DFT results

Calculations on AgIrF6 [#12] with r2SCAN yield a closest Ir–F contact distance of 1.87 angstrom and a closest Ag–F contact distance of 2.32 angstrom.
With r2SCAN, we obtain for MgNiRuGe [#216] a K_0 of 171 GPa.
With r2SCAN, we obtain for Pt3AuB [#166] a N(E_F) with SOC of 0.34 per eV per atom.
Calculations on EuTl3 [#194] with r2SCAN yield a K_0 of 37 GPa.
With r2SCAN, we obtain for ZrNiIr [P63/mmc] an average Bader charge of Zr of 1.73 e, an average Bader charge of Ni of -0.50 e and an average Bader charge of Ir of -1.23 e.
With r2SCAN+U+rVV10, we obtain for TlFe2AuCl8 [#2] an average Bader charge of Tl of 0.81 e, an average Bader charge of Fe of 1.60 e, an average Bader charge of Au of 0.44 e and an average Bader charge of Cl of -0.56 e.
With r2SCAN+rVV10, we obtain for AgMn2Te4 [Fd-3m] an unscreened plasma frequency of 2.82 eV, an RMS Fermi velocity of 4.35 ×10⁵ m/s, a figure of merit ρ_0λ of 28.9 ×10⁻¹⁶ Ω m² and a transport spin polarisation of 87 %.
With r2SCAN, we obtain for Hf3In4 [P4/mbm] a Hf 5d partial density of states at the Fermi level per eV per Hf atom of 1.11, an In 5s partial density of states at the Fermi level per eV per In atom of 0.043 and an In 5p partial density of states at the Fermi level per eV per In atom of 0.30.
With r2SCAN, we obtain for La6Cu8P8O3 [#21] a nearest-neighbour spacing d(P–P) of 2.29 angstrom, a closest La–O contact distance of 2.32 angstrom, a closest Cu–P contact distance of 2.35 angstrom and a closest La–P contact distance of 3.06 angstrom.
With r2SCAN+rVV10, we obtain for W2TeSeS2 [#156] an average Bader charge of W of 1.20 e, an average Bader charge of Te of -0.30 e, an average Bader charge of Se of -0.59 e and an average Bader charge of S of -0.75 e.
Calculations on ZnSn2F6 [P21/c] with r2SCAN yield a hole eff. mass (5° from ab-plane normal) of 1.1 m_e, a m_h* (∥ b) of 4.1 m_e and a hole mass 5° off the a-axis of 8.5 m_e.
Calculations on KSn3As3 [#62] with r2SCAN+rVV10 yield a b-axis electron effective mass of 0.16 m_e, an electron effective mass m_e* along the a direction of 0.47 m_e and a conduction-band effective mass along c of 0.73 m_e.
With r2SCAN + spin-orbit coupling, we obtain for La2Bi2Ti3O12 [I4/mmm] a spin splitting ΔE_VB of 0.00 meV, a linear spin-splitting coefficient for holes of 0.00 eV Å, a conduction-band spin splitting of 0.00 meV and a spin-splitting coefficient α_CB of 0.00 eV Å.
Calculations on SnBi2 [#12] with r2SCAN+rVV10 yield a Bi 6p orbital occupancy per atom of 3.1 and a Bi 6p-band center vs. E_F (occupied states) of -2.73 eV.
With r2SCAN, we obtain for TaNb2VN [P4/mmm] a volume-specific absorption cross-section σ_abs/V of a small sphere in H₂O (400–700 nm) of 12 μm²/μm³ and a volume-specific absorption cross-section σ_abs/V of a small sphere in H₂O (700–1350 nm) of 4.1 μm²/μm³.
Calculations on AgCrF4 [#53] with r2SCAN+U yield a separation of the two highest valence bands in the VBM spin channel of 0.00 eV.
Calculations on Co4SbAs3 [Pm] with HSE06 yield a largest unsigned sphere-projected magnetic moment among cobalt sites of 1.78 μ_B.
With r2SCAN+rVV10, we obtain for AlCrTe4 [#10] a 46 component of the elastic stiffness tensor in Voigt notation of -6.9 GPa.
With r2SCAN, we obtain for Hf4C2BiP [#187] a width of the hyperbolic frequency range of 0.00 eV and an average interband ε₂ between 800 and 2500 nm of 38.
With r2SCAN+U, we obtain for NiScF6 [#148] a magnitude of C_Q(Sc) of 1.73 MHz, a maximum scandium nuclear quadrupole resonance (NQR) frequency of 0.371 MHz, a V_zz(F) of 10.8 ×10²¹ V/m² and a fluorine electric field gradient (EFG) asymmetry parameter of 0.08.
Calculations on La2CCl [#166] with r2SCAN yield a cell volume per atom of 23.7 Å³ per atom. In experiments on it, the volume is 23.54 Å³/atom (diffraction).
Calculations on Sc2Ni2Ga [#15] with r2SCAN yield a 44 component of the elastic stiffness tensor in Voigt notation of 37.2 GPa, a 55 component of the elastic stiffness tensor in Voigt notation of 51.2 GPa, a 66 component of the elastic stiffness tensor in Voigt notation of 49.7 GPa, a 15 component of the elastic stiffness tensor in Voigt notation of -16.0 GPa, a 25 component of the elastic stiffness tensor in Voigt notation of 9.9 GPa and a 35 component of the elastic stiffness tensor in Voigt notation of -7.6 GPa.
With r2SCAN, we obtain for AgAu7Ga2Sb2 [#139] an average interband ε₂ between 800 and 2500 nm of 53.
With r2SCAN+U, we obtain for FeGa2SnO6 [P1] a distance to the convex hull of 63 meV per atom, a ρ_calc of 6.42 g/cm³ and an energy of formation including the spin-orbit interaction of -1.918 eV atom⁻¹.
Calculations on RbAg2BiCl6 [#146] with r2SCAN+rVV10 shifted to the HSE06 gap yield an E_onset (direct absorption, α = 1/μm) of 4.09 eV, a calculated absorption onset energy minus bandgap of 0.22 eV, an E_onset (direct absorption, α = 10/μm) of 4.44 eV, an α at 589 nm (direct transitions only) of 0.00 per μm and an ideal solar conversion efficiency of a 0.5 micron thick PV cell without phonon-assisted absorption of 0.0 %.
With r2SCAN, we obtain for FeRh6Ga [C2/m] a Fe 3d orbital occupancy per atom of 6.4, a Fe 3d-band center vs. E_F (occupied states) of -3.72 eV, a Rh 4d orbital occupancy per atom of 8.2, a Rh 4d-band center vs. E_F (occupied states) of -3.00 eV, a Ga 4s orbital occupancy per atom of 1.2 and a Ga 4s-band center vs. E_F (occupied states) of -7.54 eV.
Calculations on Ni2CuZn [#123] with r2SCAN yield a Ni 3d partial density of states at the Fermi level per eV per Ni atom of 0.28, a Cu 3d partial density of states at the Fermi level per eV per Cu atom of 0.13 and a Zn 3d partial density of states at the Fermi level per eV per Zn atom of 0.008.
Calculations on Na2MgSnSe4 [#5] with r2SCAN+rVV10 shifted to the HSE06 gap yield a calculated absorption onset energy minus bandgap of 0.09 eV, an E_onset (direct absorption, α = 10/μm) of 2.99 eV, an α at 589 nm (direct transitions only) of 0.00 per μm and an ideal solar conversion efficiency of a 0.5 micron thick PV cell without phonon-assisted absorption of 13.1 %.
Calculations on TiGeO4 [Cmmm] with r2SCAN yield a conduction-band effective mass along c of 0.49 m_e, an electron effective mass m_e* along the a direction of 0.81 m_e and a b-axis electron effective mass of 0.99 m_e.
With r2SCAN, we obtain for BaSn4 [#63] a volume-specific absorption cross-section σ_abs/V of a small sphere in H₂O (400–700 nm) of 13 μm²/μm³ and a volume-specific absorption cross-section σ_abs/V of a small sphere in H₂O (700–1350 nm) of 3.1 μm²/μm³.
Calculations on Gd2YNiPt2Sn3 [Amm2] with r2SCAN yield an average Bader charge of Gd of 1.58 e, an average Bader charge of Y of 1.73 e, an average Bader charge of Ni of -0.74 e, an average Bader charge of Pt of -1.75 e and an average Bader charge of Sn of -0.22 e.
With r2SCAN, we obtain for CoNi5Al6 [Cmmm] a 44 component of the elastic stiffness tensor in Voigt notation of 139 GPa, a 55 component of the elastic stiffness tensor in Voigt notation of 138 GPa and a 66 component of the elastic stiffness tensor in Voigt notation of 47.4 GPa.